Calculated properties

D03 GaFe3 [Fm-3m, no. 225] by RPBE -> net magnetic moment 1.66 μB/atom
trinickel boride [Pnma, no. 62] by PET-OMat (a learned potential that was trained on PBE), at its own relaxed structure and not DFT's -> volume 9.4 Å³/atom; vs observed: volume 9.48 Å³/atom (293 K, diffraction)
tetrahydroxydiboron [P21/c, no. 14] by revPBE (remark: it relaxed far from the starting structure) -> lattice constant a 12.290 Å, lattice constant b 7.836 Å, lattice constant c 10.216 Å, cell angle β 140.59 degrees
B2 cesium bromide by BEEF-vdW -> lattice constant a 4.459 Å; vs observed: a = 4.296 Å (CsCl type)
beta-uranium trioxide by BLYP (remark: it relaxed far from the starting structure) -> calculated band gap 1.78 eV; vs observed: band gap 2.17 eV (experimental value quoted from Idriss)
half-Heusler HfPdSn [F-43m] by PBE0 -> lattice constant a 6.318 Å; vs observed: a = 6.299 Å (diffraction)
K2Mn(SO4)2·2H2O [P-1, no. 2] by optB88-vdW -> volume 11.8 Å³/atom; vs observed: volume 11.94 Å³/atom (diffraction)
spinel sodium molybdate by RPBE -> lattice constant a 9.399 Å; vs observed: a = 9.12 Å (spinel)
Ba2ZrS4 [I4/mmm] by r2SCANh -> volume 27.9 Å³/atom
AlBr3 [P21/c] by r2SCANh -> volume 35.5 Å³/atom; vs observed: volume 33.86 Å³/atom (diffraction)
BaZnP2O7 [P-1] by PBE+D3 -> static dielectric constant 9.6
selenium tetrachloride [C2/c, no. 15] by vdW-DF2 -> formation energy -0.51 eV/atom; vs observed: formation enthalpy -188.3 kJ/mol (298 K)
titanium aluminum carbide 312 [P63/mmc, no. 194] by vdW-DF-cx -> bulk modulus 166 GPa; vs observed: bulk modulus 156 GPa (MAX phase)
orthorhombic palladium diselenide [Pbca, no. 61] by PBE0 -> formation energy -0.42 eV/atom
MnRu2Ge [Fm-3m, no. 225] by PBE0 -> spin moment of Mn 3.78 μB; vs observed: ordered moment 3.8 μB (for Mn, neutron diffraction)
Al20V2La [Fd-3m, no. 227] by revTPSS -> volume 16.5 Å³/atom; vs observed: volume 16.99 Å³/atom (diffraction)
rhodium by SCAN -> volume 13.6 Å³/atom; vs observed: volume 13.75 Å³/atom (diffraction)
γ-cesium lead iodide [Pnma, no. 62] by PBEsol -> volume 46.4 Å³/atom; vs observed: volume 44.39 Å³/atom (293 K, diffraction)
platinum by r²SCAN -> volume 15.3 Å³/atom; vs observed: volume 15.09 Å³/atom (diffraction)
sylvanite AuAgTe4 by PBEsol (remark: the same as without the splitting, since it is a metal in PBEsol) -> highest phonon at Γ with LO-TO splitting 168 cm⁻¹
antiferroelectric potassium cyanide by rev-vdW-DF2 -> bulk modulus 18 GPa; vs observed: KCN (cubic, Fm-3m): bulk modulus 14.3 GPa (single crystal, 298 K, derived from single-crystal elastic constants)
B2 thallium bromide by r²SCAN -> cohesive energy 2.68 eV per atom; vs observed: cohesive energy 111.5 kcal/mol (CsCl type)
pyrite-type manganese diselenide [Pa-3, no. 205], on the r2SCAN structure by HLE17 -> calculated band gap 1.26 eV
O'3-NaNiO2 [C2/m] by r2SCAN+D3 -> elastic constant C33 222 GPa, elastic constant C44 77.0 GPa, elastic constant C66 90.3 GPa
CdDyCsSe3 [Cmcm, no. 63], on the r2SCAN+rVV10 structure by LAK (remark: 4f levels left out) -> calculated band gap 2.84 eV; vs observed: band gap 2.57 eV (single crystal, (010) face)
spinel cadmium chromium selenide [Fd-3m, no. 227], on the r2SCAN+D3 structure by HSE06 (remark: on the structure from r²SCAN+D3, of the electrons alone, at long wavelengths) -> refractive index 2.96, birefringence 0.000; vs observed: refractive index 3.02 (spinel, 298 K)
YCrO4 [I41/amd] by vdW-DF-cx -> formation energy -2.73 eV/atom
In5CoCe [P4/mmm, no. 123] by B3LYP -> volume 25.2 Å³/atom; vs observed: volume 22.80 Å³/atom (diffraction)
Cd2SiO4 [Fddd] by r2SCANh -> calculated least direct gap 3.16 eV
L12 SnPd3 by revPBE+D3 -> volume 15.5 Å³/atom; vs observed: volume 15.61 Å³/atom (diffraction)
Cr3B4 [Immm, no. 71] by LDA -> lattice constant a 2.898 Å, lattice constant b 2.859 Å, lattice constant c 12.830 Å; vs observed: a = 2.949, b = 2.992 Å (powder, X-ray diffraction, on the paper's own axes)
alpha-manganese sulfate by BEEF-vdW -> spin moment of Mn 4.20 μB; vs observed: ordered moment 4.8 μB (orthorhombic, for Mn, 4.2 K)